DFT results

At the hybrid DFT (HSE06) level, YN (yttrium mononitride) (P63/mmc, #194) shows a volume per atom of 15 Å³ per atom. Experimentally, YN (Fm-3m) has a volume of 14.50 Å³/atom (diffraction).
According to DFT (r2SCAN), InPtDy (P-62m, #189) has a volume per atom of 21 Å³ per atom. In the lab, it shows a volume of 21.29 Å³/atom (diffraction).
At the vdW-DF3-opt2 level, Mo2SiO8 (C2) shows a volume per atom of 13 Å³ per atom.
According to DFT (r2SCAN), Al5ZrHfSi (Pmma, #51) has a volume per atom of 17 Å³ per atom.
At the DFT (r2SCAN) level, Ag3Li (I4/mmm, #139) shows a volume per atom of 17 Å³ per atom.
According to DFT (PBEsol), Sn7Sb2Te2 (R-3m, #166) has a volume per atom of 30 Å³ per atom.
At the DFT (r2SCAN) level, Nb3MnS6 (P6322, #182) shows a volume per atom of 18 Å³ per atom.
At the hybrid DFT (HSE06) level, ZnSi5As2 (P-4m2, #115) shows a volume per atom of 21 Å³ per atom.
At the r2SCAN+rVV10 level, NaCl-type silicon monotelluride shows a volume per atom of 24 Å³ per atom.
At the DFT (r2SCAN) level, MnAgSe2 (R3m, #160) shows a volume per atom of 22 Å³ per atom.
At the r2SCAN+U level, VLi2O3 (Cc, #9) shows a volume per atom of 8 Å³ per atom.
According to DFT (r2SCAN), TlPd (P63/mmc, #194) has a volume per atom of 20 Å³ per atom.
According to DFT (r2SCAN), Nb2Ge (I4/mcm, #140) has a volume per atom of 17 Å³ per atom.
According to hybrid DFT (HSE06), SnIr2P2Te (Pc, #7) has a volume per atom of 18 Å³ per atom.
According to r2SCAN+rVV10, Be4MgTe4S (R3m, #160) has a volume per atom of 23 Å³ per atom.
At the DFT (r2SCAN) level, Ni2CoFe4 (R-3m, #166) shows a volume per atom of 11 Å³ per atom.
At the DFT (PBEsol) level, Sc2HfTaRu4 (P4/mmm) shows a volume per atom of 16 Å³ per atom.
At the DFT (r2SCAN) level, Fe3Co2NiSi2 (P-4m2) shows a volume per atom of 11 Å³ per atom.
According to r2SCAN+U, brannerite-type cobalt metavanadate has a volume per atom of 11 Å³ per atom. Experimentally, CoV2O6 (C2) has a volume of 11.12 Å³/atom (diffraction).
At the DFT (r2SCAN) level, Al4Mn5CdAs4Se6 (Pm, #6) shows a volume per atom of 24 Å³ per atom.
According to hybrid DFT (HSE06), Al3AsP2 (I-4m2) has a volume per atom of 21 Å³ per atom.
At the HSEsol level, YBaSbS4 (Pnma, #62) shows a volume per atom of 25 Å³ per atom.
At the DFT (r2SCAN) level, LiNa2P7 (P-1, #2) shows a volume per atom of 24 Å³ per atom.
According to r2SCAN+U, FeBiO4 (I41md, #109) has a volume per atom of 12 Å³ per atom.
According to DFT (r2SCAN), Mn2MgLiGeAs (P4mm, #99) has a volume per atom of 17 Å³ per atom.
At the DFT (r2SCAN) level, Ta (P6/mmm) shows a volume per atom of 19 Å³ per atom. Experimentally, Ta (P-421m) has a volume of 18.44 Å³/atom (295 K, diffraction).
According to DFT (r2SCAN), Rh4AgIn5 (P4/m) (no spin) has a volume per atom of 17 Å³ per atom.
At the r2SCAN+rVV10 level, CsRbBiSb (P212121) shows a volume per atom of 45 Å³ per atom.
At the DFT (r2SCAN) level, Sn2Au7Rb4 (R-3m, #166) shows a volume per atom of 30 Å³ per atom. Experimentally, Sn2Au7Rb4 (R-3m) has a volume of 29.88 Å³/atom (diffraction).
According to r2SCAN+U, Al4CoZnO8 (F-43m, #216) has a volume per atom of 9 Å³ per atom.
According to r2SCAN+U, K2MnF6 (potassium hexafluoromanganate) (P63mc, #186) has a volume per atom of 14 Å³ per atom.
According to DFT (r2SCAN), BiAl2Sb2 (P3m1, #156) has a volume per atom of 31 Å³ per atom.